First-principles data

Hf3ZrS8 (space group R-3m) by HSE06+D3 => theoretical minimum vertical band gap 1.803 eV, hole eff. mass (directional harmonic avg.) 0.374 m0
TiSnZrS6 (space group #163) by HSE => theoretical minimum vertical band gap 1.606 eV
CuTaF6 (space group #132) by MGGAC => theoretical minimum vertical band gap 1.303 eV
CS2 (space group Pa-3), at 2 GPa by HSE06+D3 => theoretical minimum vertical band gap 4.033 eV, enthalpy difference with respect to the P42/mnm structure -6.75 meV/atom
CuInTe2 (space group #6) by TASK => theoretical minimum vertical band gap 0.745 eV [experiment: CuInTe2 (I-42d): band gap 0.93 eV (polycrystal, 295 K, diffuse reflectance)]
KAu2As (space group #63) by PBEsol+D3(BJ) => theoretical minimum vertical band gap 1.044 eV
Al2B4N3As3 (space group Amm2) by HSE12s+SOC => theoretical minimum vertical band gap 1.399 eV
ordered Hg0.25Zn0.75S0.5Se0.5 (space group #160), +2% biaxial strain in the (0001) plane, other dimensions held by r²SCAN => theoretical minimum vertical band gap 0.566 eV